Computed values

Calculations on MgCd3SeTe3 (R3m) with LDA yield a theoretical min. direct gap of 0.559 eV.

Calculations on Sr2CaTe3 (P-3m1) with HSE06 yield a theoretical min. direct gap of 3.337 eV and a directionally averaged hole effective mass (harmonic mean) of 0.346 m₀.

With WC, we obtain for Ti2N2O (I4/mmm) (using the Zr2N2O cell parameters) a theoretical min. direct gap of 1.034 eV.

With HSE06, we obtain for CaSnN2 (I-42d) a theoretical min. direct gap of 2.399 eV. Experiment gives CaSnN2 (R-3m) a band gap of 2.3 eV (UV-vis diffuse reflectance).